Compound, Symmetry, Case, Method, Remark, Result, experiment
Sr2NiNbO6, I4/mcm, -, r2SCAN, -, largest atomic magnetic moment 1.35 μB; volume magnetization μ0M 0.00 T; energy of the lowest non-ferromagnetic order relative to the ferromagnetic state -26.4 meV per magnetic atom, -
Li3Si, P63/mmc, -, r2SCAN, -, calculated band gap 0.0 eV, -
LiPF6, R-3, -, the Bethe-Salpeter equation (on r2SCAN's bands), -, "Eb^BSE (lowest singlet exciton) 3.053 eV; splitting between the lowest singlet and the lowest bright exciton 904 meV; energy of the first non-dark singlet exciton relative to the lowest singlet 904 meV; total oscillator strength per unit volume of the lowest-energy bright exciton 0.25 per nm³; oscillator strength f of the lowest-energy bright exciton, maximized over light polarization 0.4 per nm³; ΔEST 515.2 meV", -
NiV2Br6, P2/m, -, r2SCAN+rVV10, the magnetic order is undecided, net magnetization 0.0 μ_B/atom, -
Na2SiSe3, C2/m, -, r2SCAN, -, calculated band gap 1.9 eV, -
Cs2AgMnTe4, I-4m2, -, r2SCAN+rVV10, -, largest atomic magnetic moment 4.35 μB; volume magnetization μ0M 0.00 T; modulus of the electron spin polarization P(EF) 0.0 %; energy of the lowest non-ferromagnetic order relative to the ferromagnetic state -96 meV per magnetic atom, -
CoRuI5, C2/m, -, r2SCAN+U+rVV10, the magnetic order is undecided, net magnetization 0.3 μ_B/atom, -
FeTi3N3, P4/mmm, "double counting: following, kelvin: 600", PBEsol+DMFT at 600 K, -, magnetic-ion share of the DMFT DOS at the gap edge where that share is smaller (0 if gapless or if a wide band sets the gap) 0.0 %, -
Fe3Ge, Pm-3n, -, PBE, -, V/N 12 A^3/atom, Fe3Ge (P63/mmc): volume = 12.21 Å³/atom (diffraction)
RaSr2Bi2, Pnma, -, r2SCAN+rVV10, -, crystal density 6.38 g/cc; E_hull (compound itself excluded from the hull) 18 meV per atom; energy of cohesion 3.21 eV atom⁻¹, -
VMnNi2Sb2, R3m, -, r2SCAN+rVV10, -, net magnetization 1.0 μ_B/atom, -
LuHfNbO6, C2/c, -, r2SCANh, -, ΔHf -3.6 eV atom⁻¹, -
NaLi3Pt2Bi2, R3m, -, r2SCAN, -, crystal density 9.53 g/cc; energy of cohesion 3.22 eV atom⁻¹; total density of states (TDOS) at EF 0.29 per eV per atom, -
TlBiF6, R-3m, -, r2SCAN, -, net magnetization 0.0 μ_B/atom, -
TiV, Fd-3m, -, PBE, -, V/N 15 A^3/atom, -
Mg3SbAs, C2/c, -, r2SCAN+rVV10, -, net magnetization 0.0 μ_B/atom, -
NaBH4, R3m, -, HSE06, -, calculated band gap 7.9 eV, -
Rb2Se3, Cmc21, -, a fit to the RPA's screening (on r2SCAN's bands), -, screening parameter μ 1.14 Å⁻¹, -
FrRaF3, R-3c, -, r2SCAN+rVV10, -, calculated band gap 5.4 eV, -
CaFeN, P42/mmc, -, r2SCAN, -, crystal density 3.89 g/cc; E_hull (compound itself excluded from the hull) 39 meV per atom; energy of cohesion 4.55 eV atom⁻¹; total density of states (TDOS) at EF 0.01 per eV per atom, -
Cs4PbMnSe4, I-4, -, PBE, -, largest atomic magnetic moment 4.11 μB; volume magnetization μ0M 0.00 T; energy of the lowest non-ferromagnetic order relative to the ferromagnetic state -14 meV per magnetic atom, -
RbSbS2, C2/c, -, r2SCAN, -, crystal density 3.41 g/cc; E_hull (compound itself excluded from the hull) -29 meV per atom; energy of cohesion 3.16 eV atom⁻¹, -
Sr3N2Te, P21/c, -, r2SCAN, -, ΔHf -1.1 eV atom⁻¹, -
NaCuFe2O4, P21, -, r2SCAN+rVV10, -, V/N 14 A^3/atom, -